Boltzmann equation in r2SCAN+rVV10 run on Mg2HgS3 (Fdd2) finished: ratio of the best direction's lattice thermal conductivity to the worst's at 300 K by the Boltzmann equation in r2SCAN = 1.06, lattice thermal conductivity in r2SCAN with dispersion forces at 300 K in the worst direction = 1.60 W/(m K), mean width of the phonons, as a share of their frequency, at 300 K by the Boltzmann equation in r2SCAN = 2.47 %, mean lattice thermal conductivity at 300 K by the Boltzmann equation in r2SCAN = 1.65 W/(m K)
r²SCAN run on Cs12Rb3Au4 (Im-3m) finished: shear modulus = 2 GPa, Young's modulus = 4 GPa
an optimally tuned hybrid (PBE-based) run on Sr7HfN6 (Pbcn) finished: tuned share of exact exchange at short range = 14.3 %, spread of the Wannier function that it's tuned on = 2.55 Å²
r²SCAN run on Nb6Zn7 (R-3m) finished: density = 8.40 g/cm³, energy above competing phases = -17 meV/atom, cohesive energy = 3.97 eV/atom, states at Fermi level = 0.35 per eV per atom
r2SCAN+rVV10 run on Hf2Ti2C3 (C2/m) finished: bulk modulus = 199 GPa
r2SCAN+U run on AgFeMo2O8 (P2/c), (010) surface finished: surface energy = 0.38 J/m²
the Wannier-Mott model (on r2SCAN's masses and permittivity) run on chalcopyrite silver gallium ditelluride (remark: by the Wannier-Mott model) finished: calculated binding energy of the exciton that the optical gap counts = 0.01 eV
HSE06+D3 run on Ge5Te6 (Pm) finished: magnetic moment = 0.00 μB per atom
r2SCANh run on BaSr3Zr4O12 (I4mm) finished: electronic permittivity = 4.09, lowest optical vibration at Γ = -60 cm⁻¹, highest vibration at Γ, with the longitudinal shift = 796 cm⁻¹
r²SCAN run on Ca2GeSiN4 (I-42m) finished: volume = 13.1 Å³ per atom
HSE06 run on K2HgSiTe4 (I-42m), temperature: 300 finished: lattice thermal conductivity along c at 300 K by the Boltzmann equation in HSE06 = 0.92 W/(m K), rise in the lattice thermal conductivity in HSE06 at 300 K with one isotope of each element = 2.5 %
r2SCAN+rVV10 run on Ag2HgSiSe3S (Cm) finished: volume = 24.2 Å³ per atom
r²SCAN run on PdAu2Pb2 (R-3m) finished: bulk modulus = 86 GPa
r2SCAN+U run on NaSr2UF8 (I4/mmm) finished: formation energy = -3.95 eV per atom
r²SCAN run on stannic oxide (I-42d) finished: volume = 22.4 Å³ per atom; vs experiment: SnO2 (P42/mnm): volume = 11.92 Å³/atom (diffraction)
ensemble Monte Carlo (on r2SCAN's valleys corrected by HSE06) run on CdZn4Se5 (I-4m2) finished: fall of the electrons' velocity between the field of its maximum and twice that field = 31 %, maximum drift velocity of electrons = 1.81 10⁷ cm/s, field at which electrons reach 90% of their maximum velocity = 22 kV/cm, electron mobility along the field by Monte Carlo = 870 cm²/(V s), field at the electrons' peak velocity = 28 kV/cm, mean energy of electrons at 100 kV/cm = 1.210 eV